Task: estimate the HISS result for a (100) slab of BaCoTe2O8 [C2/m] (d_slab = 8.4 Å).
Answer: computed electronic band gap 3.15 eV

Task: estimate the r²SCAN result for AgAlS2 [P3m1].
Answer: V/N 18.3 Å3/atom
Experimentally, it has a volume of 18.14 Å³/atom (diffraction).

Q: What does MACE-MPA-0 (machine-learned potential) give for La2Ni3Pd2Au2 [Fmm2]?
A: The heat of formation is -0.53 eV/atom.

Task: estimate the GGA-PBEsol result for a Sc substitutional on Ba (Sc_Ba) in LiBaP [P-6m2] (sublattice concentration 1/8) (remark: doubtful: the moment doesn't fit the electron count, so bands are partly filled on this k-mesh).
Answer: computed max. energy gap near EF 0.425 eV and computed HOMO-LUMO energy gap ΔEHL 0.000 eV

Task: estimate the HSE result for a sheet of WMo4S4Se6.
Answer: computed max. energy gap near EF 1.972 eV and computed HOMO-LUMO energy gap ΔEHL 1.972 eV

Task: estimate the HSE result for Ga substituting for Si in Lu2SiO5 [P21/c] (1 in 4).
Answer: length of lattice vector a 9.161 Å, lattice constant b 6.720 Å, cell length c 6.618 Å, average distance from the dopant site to its 4 nearest neighbors 1.831 Å and volumetric strain based on volume per atom 1.405 %

Task: estimate the SG4 result for the (11-20) surface of Ba3SrPt3 [R-3] (9.3 Å film) (remark: doubtful: it includes the strain energy of another functional's geometry).
Answer: surface energy 0.57 J/m^2

Q: What does r²SCAN+D3(BJ)+SOC give for the (10-10) surface of Ba2Sr7 [P-3m1] (11.6 Å film)?
A: The near-Fermi-level density of states (DOS, window half-width ≈ 0.2 eV) is 1.668 states/eV per atom.

Task: estimate the LDA result for a (001) slab of NaCl-type NpAs (d_slab = 5.7 Å).
Answer: vacuum work function 4.35 eV

Q: What does MS-B86bl give for a (110) slab of BaAu2Si [I41/amd] (d_slab = 3.8 Å)?
A: The ionization energy is 3.26 eV.

Task: estimate the GGA-PBEsol result for Co2AsPS2 [Pm].
Answer: V/N 13.7 Å3/atom

Q: What does GGA-PBEsol give for a neutral Co-on-Al antisite (next to 8 Al and 4 Co) in Co2Al5 [P63/mmc] (28-atom cell, Co-rich)?
A: The formation enthalpy is 0.27 eV.

Task: estimate the DD-PBE0 result for a C substitutional on N (C_N) (site 5 of 7) in InGa2Al4N7 [R3m] (sublattice concentration 1/21) (remark: doubtful).
Answer: computed max. energy gap near EF 1.394 eV, net spin magnetization integrated over the cell 0.000 Bohr magnetons and maximum local spin moment 0.000 Bohr magnetons

Q: What does r²SCAN give for an Ag substitutional on Cu (Ag_Cu) in La3Cu4Al4 [I-42m] (sublattice concentration 1/12)?
A: The near-Fermi-level density of states (DOS, window half-width ≈ 0.4 eV) is 0.531 states/eV per atom.

Q: What does MS0 give for a (010) slab of Ti5Nb [Amm2] (d_slab = 9.8 Å) (remark: doubtful: it includes the strain energy of another functional's geometry)?
A: The surface energy is 1.99 J/m^2.

Task: estimate the r²SCAN result for a (10-10) slab of Cd5ZnSe6 [P31m] (d_slab = 6.4 Å).
Answer: ionization energy 6.01 eV

Q: What does HSE give for an Y substitutional on Ca (Y_Ca) in CaSc2O4 [Cmcm] (sublattice concentration 1/6) (remark: doubtful: it includes the strain energy of another functional's geometry)?
A: The energy of substitution is -0.13 eV.

Q: What does GGA-PBEsol give for paramontroseite VO2 [Pnma]?
A: The magnetization M is 0.33 μB/atom.

Task: estimate the GGA-PBEsol result for Hf3Ta3Ir10 [P2/m].
Answer: heat of formation -0.71 eV/atom

Q: What does TASK give for Cd2ZnTe3 [C2]?
A: The computed max. energy gap near EF is 2.051 eV and the computed HOMO-LUMO energy gap ΔEHL is 2.051 eV.

Q: What does GGA-PBEsol give for ZrInTe [I4/mmm]?
A: The V/N is 23.3 Å3/atom.

Q: What does r²SCAN give for a Mn substitutional on Fe (Mn_Fe) in Fr3FeF6 [Fm-3m] (sublattice concentration 1/4)?
A: The net spin magnetization integrated over the cell is 19 Bohr magnetons and the maximum local spin moment is 4.173 Bohr magnetons.

Task: estimate the r²SCAN result for a neutral interstitial C atom (C_i) in CuIn4 [C2/m] (indium-rich, 30 atoms/cell) (remark: doubtful: the cell may not be fully relaxed).
Answer: formation enthalpy 2.89 eV

Task: estimate the AM05 result for neutral Co on the Sc site (Co_Sc) in Sc2Co6B [Fm-3m] (relative to the pure elements, supercell of 36 atoms) (remark: doubtful: it includes the strain energy of another functional's geometry).
Answer: formation enthalpy 1.61 eV

Task: estimate the GGA-PBEsol result for neutral Ga on the Al site (Ga_Al) (next to 1 P and 3 Sb) in GaAl4P2Sb3 [Imm2] (relative to the pure elements, supercell of 30 atoms).
Answer: formation enthalpy 0.09 eV

Q: What does GGA-PBEsol give for a (10-11) slab of Ca4Ag2Ga [R-3m] (d_slab = 4.4 Å)?
A: The surface energy is 0.71 J/m^2.

Q: What does GFN1-xTB (tight binding) give for an As substitutional on Si (As_Si) (site 2 of 5) in Si4C [Imm2] (sublattice concentration 1/40)?
A: The near-Fermi-level density of states (DOS, window half-width ≈ 0.4 eV) is 0.118 states/eV per atom.

Task: estimate the MACE-MPA-0 (machine-learned potential) result for RhCoNiAl3 [P4mm].
Answer: G_VRH 94.34 GPa, E_Hill 242.2 GPa, C11 280.5 GPa, C12 141.5 GPa, C13 140.8 GPa and C33 270.1 GPa

Q: What does r²SCAN+SOC give for a neutral Hf vacancy in B33 HfPt [Cmcm] (24-atom cell, Hf-rich) (remark: doubtful: it includes the strain energy of another functional's geometry)?
A: The formation enthalpy is 4.12 eV.

Q: What does GGA-PBEsol give for RaMgSbH [P3m1]?
A: The hole eff. mass (directional harmonic avg.) is 0.591 m0.

Task: estimate the GGA-PBEsol result for Ni4Co3In3 [P2/m].
Answer: near-Fermi-level density of states (DOS, window half-width ≈ 0.4 eV) 1.247 states/eV per atom, spin polarisation of the electronic states near the Fermi level -56.36 % and maximum local spin moment 1.838 Bohr magnetons

Q: What does r²SCAN give for a (10-10)-oriented slab of YNb2B6 (~14 Å thick ({11-20} of the parent hexagonal lattice), outermost Nb replaced by Cr)?
A: The near-Fermi-level density of states (DOS, window half-width ≈ 0.2 eV) is 0.297 states/eV per atom, the spin polarisation of the electronic states near the Fermi level is -0.16 % and the maximum local spin moment is 3.001 Bohr magnetons.